trigonal Ni5CuIn9 (P31m) / GGA-PBEsol (remark: without LO-TO splitting) / highest phonon wavenumber at q = 0 (without LO–TO splitting) 220 cm⁻¹
trigonal Na2SrSe2 (P-3m1) / r²SCAN / electron effective mass m* 0.25 m₀
hexagonal LaBr3 (P63/mmc) / SevenNet-0 (machine-learned potential) / atomic volume 29 Å³/atom [lab value: LaBr3 (P63/m): volume 30.98 Å³/atom (diffraction)]
tetragonal Ta3B2 (P4/mbm), +1.5% uniaxial strain along [100] / r²SCAN / atomic volume 13 Å³/atom
cubic SrHfPb2O6 (F-43m) / r²SCAN+rVV10 / atomic volume 14 Å³/atom
monoclinic BiAs7S12 (Pm), +0.8% biaxial strain in the (010) plane / r²SCAN+D3(BJ) / calculated bandgap 1.1 eV
orthorhombic ordered Hg0.5Mg0.25Zn0.25Se (Fmm2) / r²SCAN / atomic volume 27 Å³/atom
trigonal In5GaP5As (P3m1) / vdW-DF-cx / formation energy from the elements -0.2 eV per atom